We ran RPBE on rhombohedral Sb (remark: doubtful) and found that its density of states within about 0.4 eV of the Fermi level is 0.167 states/eV per atom.
When MgHgNF in P3m1 is calculated with PBE (remark: without LO-TO splitting), the highest zone-center phonon frequency is 537 cm⁻¹.
When Y2Al3BN6 in Cm is calculated with PBE, the theoretical band gap is 2.05 eV.
We ran PBE on BaMn2O3 in Cmmm and found that its net magnetic moment is 1.24 μB per atom.
We ran LDA on Te in Pmma (remark: doubtful: it includes the strain energy of another functional's geometry) and found that its energy relative to the P3221 structure is 18.83 meV/atom.
We ran PBEsol on cubic AlLaO3 in Pm-3m (uniaxial [110] strain of +3%) and found that its hole mass (harmonic mean over directions) is 0.916 m_e, its energy relative to the unstrained cell is 9.783 meV/atom and its uniaxial stress, positive in tension is 9.806 GPa.
When ordered AlAs0.75Sb0.25 in Cm is calculated with LDA, the hole mass (harmonic mean over directions) is 0.234 m_e, the shear modulus (Hill average) is 39.54 GPa, the Young's modulus (Hill average) is 99.53 GPa, the Poisson's ratio (Hill average) is 0.259 and the Vickers hardness (empirical estimate) is 5.971 GPa.
We ran r2SCAN on Mg8S5Se3 in P3m1 and found that its lowest optical phonon at the zone centre (negative if imaginary) is 29.30 cm⁻¹, its mean electronic relative permittivity is 3.953, its long-wavelength refractive index (mean over directions) is 1.988 and its birefringence (extraordinary less ordinary index) is 0.003.
We ran PET-OMat-S (machine-learned potential) on Hg6SSe5 in P3m1 (remark: without LO-TO splitting) and found that its highest zone-center phonon frequency is 229 cm⁻¹.
We ran PBE on HfTa2W4N7 in C2/m and found that its mean distance from the W site to its 6 nearest neighbours is 2.287 Å.
We ran PBE+D3(BJ) on SbGaNAs in R3m and found that its theoretical band gap is 0.00 eV.
When ordered Sn0.5Si0.5O2 in P-3m1 (constrained to the GeSiO4 lattice) is calculated with HSE06, the theoretical band gap is 4.85 eV.
We ran PBE+rVV10L+U on Tl2Pb2FeO6 in I4/mmm and found that its net magnetic moment is 0.35 μB per atom.
When GeSi2O6 in C2 (uniaxial [100] strain of -3%) is calculated with PBE0@PBE, the theoretical band gap is 7.13 eV.
When wurtzite BeSe (-3% isotropic strain within the (0001) plane) is calculated with PBEsol (remark: without LO-TO splitting), the highest zone-center phonon frequency is 587 cm⁻¹. In the lab, BeSe (F-43m) shows a highest zone-centre phonon of 501 cm⁻¹ (film, Raman scattering).
We ran PET-OMat-S (machine-learned potential) on YCo2Ge2 in I4/mmm and found that its volume is 15.9 Å³ per atom.